DFT results

Q: What does LDA give for Ti2Pb3C3Sn2 (space group No. 160)?
A: The enthalpy of formation is 1.03 eV/atom.

Task: estimate the r2SCAN result for PbTiTe3 (space group R3m) (remark: doubtful: it includes the strain energy of another functional's geometry).
Answer: enthalpy of formation -0.58 eV/atom

Q: What does PBE+U give for the Er-Gd-Ni-Ga compound ErGd2Ni3Ga8 (space group No. 71)?
A: The enthalpy of formation is -0.55 eV/atom.

Q: What does PET-MAD-S 1.6 (machine-learned potential) give for Ge2Sn5C (space group No. 6)?
A: The enthalpy of formation is 0.39 eV/atom.

Q: What does LDA give for In2AlBN4 (space group No. 6) (remark: doubtful: it includes the strain energy of another functional's geometry)?
A: The enthalpy of formation is -0.65 eV/atom.

Q: What does r2SCAN+D3(BJ) give for ordered Hf0.5Zr0.5SeTe (space group No. 164)?
A: The enthalpy of formation is -1.27 eV/atom.

When TiSi (orthorhombic, Pnma) is measured, the formation enthalpy is -39.2 kcal/mol.
Q: What does PBEsol give for TiSi (space group Cmmm) (started as Amm2)?
A: The enthalpy of formation is -0.62 eV/atom.

Task: estimate the PET-OMAD-S (machine-learned potential) result for Ga3P2As (space group No. 156).
Answer: enthalpy of formation -0.37 eV/atom

Q: What does PBE+D3(BJ) give for yttrium scandium oxide (YScO3) (space group No. 156)?
A: The enthalpy of formation is -3.57 eV/atom.

Task: estimate the PET-OMat-S (machine-learned potential) result for YGa3Te4 (space group I422).
Answer: enthalpy of formation -0.45 eV/atom

Q: What does PBEsol give for indium copper sulfide (InCuS) (space group No. 28) (remark: doubtful: it includes the strain energy of another functional's geometry)?
A: The enthalpy of formation is -0.03 eV/atom.

Task: estimate the LDA result for Zn3Cu2O4Cl2 (space group No. 139).
Answer: enthalpy of formation -0.99 eV/atom

Task: estimate the SCAN result for B2 TaRu.
Answer: enthalpy of formation -0.35 eV/atom

Task: estimate the PBE result for sodium gold oxide (Na3AuO2) (space group No. 167).
Answer: enthalpy of formation -1.05 eV/atom

Task: estimate the r2SCAN+D3(BJ) result for thorium platinum germanide (ThPt2Ge2) (space group No. 129).
Answer: enthalpy of formation -1.00 eV/atom

Task: estimate the PBE result for TeCrO6 (space group No. 6) (remark: doubtful: it includes the strain energy of another functional's geometry).
Answer: enthalpy of formation -0.80 eV/atom

Task: estimate the PBE+U result for potassium sodium manganese fluoride (K2NaMn2F7) (space group No. 139).
Answer: enthalpy of formation -2.96 eV/atom

Q: What does LDA give for sodium lanthanum bismuth iodide (NaLaBiI) (space group No. 123)?
A: The enthalpy of formation is -1.18 eV/atom.

Task: estimate the PET-OMat-S (machine-learned potential) result for ordered TlSe0.125S0.5Te0.375 (space group No. 35).
Answer: enthalpy of formation -0.21 eV/atom

Task: estimate the PET-OMat-S (machine-learned potential) result for platinum cobalt silicide (PtCo3Si4) (space group No. 99).
Answer: enthalpy of formation -0.43 eV/atom

Q: What does PBE give for ordered Ga0.75Al0.25P0.25As0.75 (space group No. 8)?
A: The enthalpy of formation is -0.40 eV/atom.

Task: estimate the PBE+D3(BJ) result for ordered ReSe1.25Te0.75 (space group No. 156).
Answer: enthalpy of formation 0.03 eV/atom

Q: What does PET-OMAD-S (machine-learned potential) give for lithium copper bromide (LiCuBr2) (space group No. 31)?
A: The enthalpy of formation is -0.97 eV/atom.

Q: What does PBEsol give for ordered NiGe0.25Si0.75 (space group No. 6)?
A: The enthalpy of formation is -0.52 eV/atom.

In the lab, IrAl (Pm-3m) shows a formation enthalpy of -185.5 kJ/mol (powder, direct synthesis calorimetry).
Q: What does PBEsol give for CsCl-type IrAl?
A: The enthalpy of formation is -0.91 eV/atom.

Q: What does PBE give for the Rh-Cu compound RhCu (space group No. 8)?
A: The enthalpy of formation is 0.06 eV/atom.

Q: What does WC give for Al3AsSb2 (space group No. 44) (remark: doubtful: it includes the strain energy of another functional's geometry)?
A: The enthalpy of formation is -0.22 eV/atom.

Q: What does SevenNet-l3i5 (machine-learned potential) give for nickel manganese selenide (NiMn2Se4) (space group No. 227)?
A: The enthalpy of formation is -0.39 eV/atom.

Task: estimate the PBE result for ordered In0.75Al0.25As (space group No. 25).
Answer: enthalpy of formation -0.30 eV/atom

Task: estimate the PET-OMat-S (machine-learned potential) result for the Rh-Co-Ni compound RhCo2Ni (space group No. 123).
Answer: enthalpy of formation 0.06 eV/atom

Task: estimate the MACE-MPA-0 (machine-learned potential) result for Sc3InO4Se2 (space group Amm2).
Answer: enthalpy of formation -2.49 eV/atom

Task: estimate the PBE result for InScNAs (space group P3m1).
Answer: enthalpy of formation -0.57 eV/atom